DFT results

Pb8C7Ge [P3m1] was studied in rev-vdW-DF2, where its lattice constant a equals 3.761 Å, its lattice constant c equals 26.49 Å, its density equals 9.284 g/cm³, its mean distance to the nearest neighbour equals 2.344 Å, its shortest distance from Ge to its first shell of neighbours equals 2.899 Å and its longest distance from Ge to its first shell of neighbours equals 2.924 Å. In experiments on KBiS2 (R-3m), a = 4.13, c = 22.095 Å (293 K, synchrotron powder diffraction). Within DFT (PBEsol), α-NaFeO2-type KBiS2 (ordered P2/m structure with 50% unlike-atom pairs) is found to have a lattice constant a of 4.363 Å, a lattice constant c of 20.26 Å, a density of 4.878 g/cm³ and a mean distance to the nearest neighbour of 2.916 Å. CoPdSi2 [P21] was studied in DFT (PBEsol), where its lattice constant a equals 4.600 Å, its lattice constant b equals 4.621 Å, its lattice constant c equals 4.613 Å, its density equals 7.506 g/cm³, its mean distance to the nearest neighbour equals 2.385 Å and its β of the conventional cell equals 91.82 °. Ba3FeSb3 [Cmce] was studied in DFT (PBE), where its lattice constant a equals 21.00 Å, its lattice constant b equals 7.215 Å and its lattice constant c equals 14.14 Å.